Simulation summary

Q: What does PBE give for Al2CuSn (space group C2/m) (at 0.5 GPa)?
A: The electronic DOS in a window of about ±0.2 eV centered on the Fermi energy is 0.408 states/eV per atom and the mean Fermi velocity ⟨v_F⟩ is 10.48 10⁵ m/s.

Q: What does PBE+U give for CaCoNbO5 (space group C2/c)?
A: The cell length a is 6.708 Å, the unit-cell edge length b is 9.245 Å, the lattice constant c is 7.535 Å and the cell angle beta (conventional cell) is 113.4 deg.

Q: What does PET-OMat-S (machine-learned potential) give for Cr3CoAs4 (space group P2/m) (remark: without LO-TO splitting)?
A: The maximum zone-center phonon frequency (no LO-TO splitting) is 281 cm⁻¹.

Q: What does PBEsol give for NiCu2Al (space group F-43m) (under 1.5 GPa pressure) (remark: without LO-TO splitting)?
A: The maximum zone-center phonon frequency (no LO-TO splitting) is 320 cm⁻¹.

Q: What does PET-OMat-S (machine-learned potential) give for In3GaAl2N6 (space group Cm) (remark: without LO-TO splitting)?
A: The maximum zone-center phonon frequency (no LO-TO splitting) is 683 cm⁻¹.

Task: estimate the PET-OMAD-S (machine-learned potential) result for LaYPt4Si4 (space group Cmmm).
Answer: bulk modulus 143 GPa

Q: What does r2SCAN+rVV10 give for ScB2N3 (space group Fmm2) (in the AlB2N3 lattice)?
A: The electronic DOS in a window of about ±0.2 eV centered on the Fermi energy is 0.142 states/eV per atom.

Task: estimate the r2SCAN result for ZrSi2O6 (space group C222) (in the GeSi2O6 lattice).
Answer: calculated electronic band gap 4.9 eV

Task: estimate the PBE result for Li4NiF7 (space group F-43m) (remark: without LO-TO splitting).
Answer: maximum zone-center phonon frequency (no LO-TO splitting) 674 cm⁻¹

Task: estimate the PBEsol result for Sc2Ti2O7 (space group C2/m) (uniaxial strain ∥ [100]: +1.5%).
Answer: average volume per atom 13 Å³/atom

In experiments on VCl3 (R-3), the band gap is 2.08 eV (film, 1 layer, 4.3 K, scanning tunnelling spectroscopy).
Task: estimate the PBE0 result for VCl3 (space group R-3) (remark: not the ground state).
Answer: calculated electronic band gap 0.0 eV

Task: estimate the WC result for LaOs3Si2 (space group P6/mmm).
Answer: E_form -0.4 eV/atom

Task: estimate the PBE0 result for ordered In0.5Al0.5As0.5Sb0.5 (space group R3m) (under biaxial strain of -1.2% in the (0001) plane).
Answer: calculated electronic band gap 1.1 eV

Task: estimate the LDA+U result for PbVS3 (space group Pm-3m).
Answer: electronic DOS in a window of about ±0.2 eV centered on the Fermi energy 0.673 states/eV per atom

Q: What does LDA give for AuInO2 (space group R-3m)?
A: The elastic stiffness constant C13 is 125.9 GPa, the elastic stiffness constant C33 is 367.4 GPa, the elastic stiffness constant C44 is 12.59 GPa, the Poisson's ratio (Hill) is 0.399, the polycrystalline longitudinal sound velocity is 4.386 km/s and the shear sound speed (polycrystalline) is 1.798 km/s.

As measured, CoSO4 (Cmcm) has a = 5.198 Å (298 K, powder X-ray diffraction, on the paper's own axes) and a density of 3.86 g/cm³ (α, 298 K, crystallographic).
Q: What does PBE give for α-CoSO4?
A: The cell length a is 5.244 Å, the unit-cell edge length b is 7.991 Å, the lattice constant c is 6.665 Å, the D_calc is 3.686 g cm⁻³, the avg. NN distance r_NN is 1.579 Å and the shortest O–X distance (X in the first shell) is 1.481 Å.